Computed values

compound; space group; case; experimental value; method; remark; result
AlB3P4; Imm2; -; -; r2SCAN+D3(BJ); -; formation enthalpy 0.16 eV per atom
Co; Fm-3m; -; saturation moment per atom = 1.7 μB (close-packed cubic); PBE; -; net magnetization 1.64 Bohr magnetons per atom
As2 Au1 Y1; P4/nmm; lattice parameters set to YCuAs2 values; -; LDA; -; calculated E_gap 0.00 eV
Au1 Cs1 Se1; Cmcm; (001) biaxial strain, ε = +2.25%; -; PBE; without LO-TO splitting; top zone-centre optical mode 224 cm^-1
Ga1 Lu1 O3; Imm2; -; -; PBEsol; -; frequency of the lowest Γ-point optical mode (negative values denote imaginary frequencies) -108.5 cm^-1
ordered Sn0.125Si0.875C; P3m1; -1% uniaxial strain parallel to [0001]; -; PBEsol; -; εs 11.0
ordered Sn0.5Ge0.5Se0.5Te0.5; Pmc2_1; -; -; HSE03; -; calculated E_gap 0.64 eV
As2 Ge2 Te5; P-3m1; P = 3 GPa; -; LDA; -; calculated E_gap 0.00 eV
Eu1 Ga1 Sn1; Cmcm; -; -; PBE+U; -; formation enthalpy -0.57 eV per atom
Ga1 P1; -; lattice parameters set to AlP values; unstrained Ga1 P1 (F-43m): smallest direct gap = 2.77 eV (E0 transition); PBE0; -; calculated Eg (direct) 3.074 eV
Na2TaNbO6; Fm-3m; -; -; PBE; doubtful; conduction-band effective mass 0.41 m_e
C1 Hf1 N1 Nb1; P4/mmm; (001) biaxial strain, ε = +0.5%; -; PBEsol; -; "near-Fermi-level density of states (DOS, window half-width ≈ 0.2 eV) 0.350 states/eV per atom; average Fermi velocity 8.019 10⁵ m/s; E_strain 1.222 meV atom⁻¹; average in-plane normal stress (+ tensile, − compressive) 3.630 GPa"
rock-salt NaCl; Fm-3m; +1.5% uniaxial strain along [111]; NaCl (Fm-3m): highest zone-centre phonon = 164 cm⁻¹ (film, far-infrared transmission); PBE+D3; without LO-TO splitting; top zone-centre optical mode 149 cm^-1
orthorhombic perovskite NaZnF3; -; -; -; PBE; -; conduction-band effective mass 0.50 m_e
Ca2InVO5; Ima2; -; -; PBE+U; -; cell volume per atom 13.6 Å3/atom
Mo1 Te2; -; 2D sheet, +1.6% in-plane biaxial strain; -; WC; -; work function 4.67 eV